{"compound": "rhombohedral ordered In0.6Ga0.4As", "space_group": "No. 160", "system": "ε_biax = +1.6% in the (11-20) plane, all other strains zero", "method": "DFT (r2SCAN)", "mean distance to the nearest neighbour [Å]": 2.554, "shortest distance from In to its first shell of neighbours [Å]": 2.624, "longest distance from In to its first shell of neighbours [Å]": 2.681}
{"compound": "trigonal ordered WSe1.75Te0.25", "space_group": "No. 156", "system": "ε_biax = +3% in the (0001) plane, all other strains zero", "method": "PBE+D3(BJ)", "mean distance to the nearest neighbour [Å]": 2.574, "shortest distance from W to its first shell of neighbours [Å]": 2.553, "longest distance from W to its first shell of neighbours [Å]": 2.720}
{"compound": "MoS2", "system": "sheet, +1% biaxial strain in its plane", "method": "DFT-PBE", "computed band gap [eV]": 0.00}
{"compound": "trigonal InGa3Se3S", "space_group": "No. 156", "system": "pressurized to 3 GPa", "method": "PBEsol+D3(BJ)", "volume [Å³/atom]": 22.0}
{"compound": "CeB6", "space_group": "Pm-3m", "system": "+1% uniaxial strain along [111]", "method": "DFT (r2SCAN)", "remark": "doubtful", "density of states within about 0.2 eV of the Fermi level [states/eV per atom]": 0.740, "spin polarisation near the Fermi level [%]": 76.89}
{"compound": "tetragonal In3GaAs2P2", "space_group": "No. 115", "method": "DFT-PBE", "density [g/cm³]": 4.904, "mean distance to the nearest neighbour [Å]": 2.561, "lattice constant a [Å]": 4.208, "lattice constant c [Å]": 11.97, "mean distance from the P site to its 4 nearest neighbours [Å]": 2.522}
{"compound": "NiAs-type molybdenum mononitride", "method": "DFT (r2SCAN)", "volume [Å³/atom]": 10.0, "measured": "MoN (P63mc): volume 10.01 Å³/atom (diffraction)"}
{"compound": "hexagonal dihafnium sulfide", "space_group": "No. 194", "system": "(11-20) biaxial strain, ε = +0.5%", "method": "DFT-PBE", "density of states within about 0.2 eV of the Fermi level [states/eV per atom]": 0.455, "energy relative to the unstrained cell [meV/atom]": 0.678, "mean in-plane stress, positive in tension [GPa]": 1.236}